Simulation summary

| Formula | Symmetry | Case | Method | Remark | Result | experimental value |
|---|---|---|---|---|---|---|
| (010) monoclinic AgNaO4Sc2 surface | C2/m, No. 12 | 6.4 Å film | GGA-PBEsol | - | theoretical E_gap 2.75 eV | - |
| trigonal BrIPb | P3m1, No. 156 | sheet, 4 layers | WC | doubtful | electron affinity (EA) 4.48 eV | - |
| (010) orthorhombic Si4TiZr surface | Amm2, No. 38 | 3.6 Å film | PET-OMat-S (machine-learned potential) | - | surface formation energy 1.87 J m-2 | - |
| trigonal MoSSe | P3m1, No. 156 | - | PBE0 | - | theoretical maximum bandgap in the neighbourhood of the Fermi energy 1.696 eV; theoretical energy of the lowest unoccupied state relative to the highest occupied state 1.696 eV | MoSSe (P3m1): optical gap = 1.78 eV (film, 1 layer, 0 K, photoluminescence of the neutral exciton) |
| rock-salt TiN | Fm-3m | (001) surface, 8.5 Å film | LDA | doubtful: it includes the strain energy of another functional's geometry | surface formation energy 1.82 J m-2 | - |
| orthorhombic Ir3RuSi8 | Cmmm, No. 65 | - | GGA-PBEsol | - | ρ 8.240 g/cm^3; average nearest-neighbor distance 2.442 Å; length of lattice vector a 8.008 Å; b-axis lattice constant 11.44 Å; c-axis length 3.971 Å; mean bond length at the Ir site for 8-fold coordination 2.459 Å | - |
| monoclinic HgIn2Se4 | C2, No. 5 | - | r²SCAN | - | average electron effective mass 0.12 mₑ | - |
| (10-10) trigonal CrFeTe2 surface | P-3m1, No. 164 | 13.9 Å film | GGA-PBEsol | - | surface formation energy 0.80 J m-2 | - |
| SnGeO4 | P21/c | (001) surface, 10.2 Å film | r²SCAN | - | electron affinity (EA) 6.10 eV | - |
| (10-10) AlN surface | - | 13.6 Å film | GGA-PBE | - | average nearest-neighbor distance 1.864 Å; film thickness measured between the outermost atomic centers 11.69 Å; separation of the closest pair of atoms 1.779 Å | - |
| (111) L12 NbRu3 surface | - | 9.0 Å film | GGA-PBEsol | doubtful: it includes the strain energy of another functional's geometry | surface formation energy 2.54 J m-2 | - |
| 1T-HfSe2 | P-3m1, No. 164 | - | PBE+D3(BJ) | - | c44 14.31 GPa; Voigt-Reuss-Hill Poisson ratio ν_VRH 0.205 | - |
| (001) orthorhombic Hf2N3Ti surface | Immm, No. 71 | 14.2 Å film | GGA-PBE | - | surface formation energy 2.74 J m-2 | - |
| (10-10) trigonal Mg2S3Sn surface | P-3m1, No. 164 | 16.4 Å film | HSE06@PBE | - | theoretical E_gap 1.46 eV | - |
| (001) γ-O2Te surface | - | 17.6 Å film | r2SCAN+D3(BJ) | - | electron affinity (EA) 3.90 eV | - |
| rhombohedral GeSb2Se2Te2 | R3m, No. 160 | - | LDA | - | isotropic shear modulus μ (Hill approximation) 28.80 GPa; VRH Young's modulus 71.41 GPa; c11 98.87 GPa; c12 25.45 GPa; c13 30.40 GPa | - |
| hexagonal CInTi2 | P63/mmc, No. 194 | - | GGA-PBEsol | - | density of electronic states g(E) within roughly 0.4 eV on either side of the Fermi level 0.365 states/eV per atom | - |
| (10-10) NiAs-type CrSb surface | - | 7.0 Å film | LDA | doubtful: a reported test of magnetic order or of stability may not show what is said of it | DOS spin polarization near E_F 53.14 % | - |
| (110) monoclinic Al4Ni3 surface | C2/m, No. 12 | 3.6 Å film | rev-vdW-DF2 | doubtful: it includes the strain energy of another functional's geometry | surface formation energy 1.77 J m-2 | - |
| Na2NiCl4 | Pbam | - | GGA-PBE | - | average volume per atom 21.8 A^3/atom | - |
| Hf4S7Se | - | sheet | GGA-PBE | doubtful: it includes the strain energy of another functional's geometry | mixing energy relative to isostructural HfSe2 and HfS2 sheets 0.068 meV atom⁻¹ | - |
| orthorhombic Ge2N2O | Cmc21, No. 36 | - | HSE06@PBE | - | theoretical E_gap 3.84 eV | - |
| (100) orthorhombic Co2Si2TaTi surface | Pmn21, No. 31 | 3.6 Å film | GGA-PBEsol | - | surface formation energy 2.63 J m-2 | - |
| (100) tetragonal K3O2Pt surface | P42/mnm, No. 136 | 12.5 Å film | GGA-PBE | - | surface formation energy 0.45 J m-2 | - |
| hexagonal BP | P-6m2, No. 187 | sheet, 1 layer | HSE06@PBE | - | theoretical E_gap 1.38 eV | bulk BP (phase not stated): band gap = 2.1 eV (approximate value) |
| (10-10) rhombohedral CNZr2 surface | R-3m, No. 166 | 4.7 Å film | GGA-PBEsol | - | theoretical E_gap 0.00 eV | - |
| tetragonal C2Sr | I4/mmm, No. 139 | point defect La_Sr, 1 in 8 | WC | doubtful | total spin moment per cell 0.494 Bohr magnetons; largest atomic spin magnetic moment 0.068 Bohr magnetons | - |
| cubic C8Si7Sn | F-43m, No. 216 | - | GFN1-xTB (tight binding) | - | average electron effective mass 0.45 mₑ | - |
| (010) orthorhombic CoPW surface | Pnma, No. 62 | 7.5 Å film | GGA-PBE | - | density of electronic states g(E) within roughly 0.2 eV on either side of the Fermi level 0.977 states/eV per atom | - |
| trigonal CdTe2Zn | P3m1, No. 156 | point defect V_Zn×, 36-atom cell, from the pure elements | GGA-PBEsol | - | formation energy E_f 2.12 eV | - |
| rhombohedral Al2O3 | R3m, No. 160 | point defect Si_Al (6-fold site), 1 in 14 | r²SCAN | - | substitution energy 5.29 eV | - |
| BrGe2P | - | sheet | LDA | - | VBM depth below vacuum 5.77 eV | - |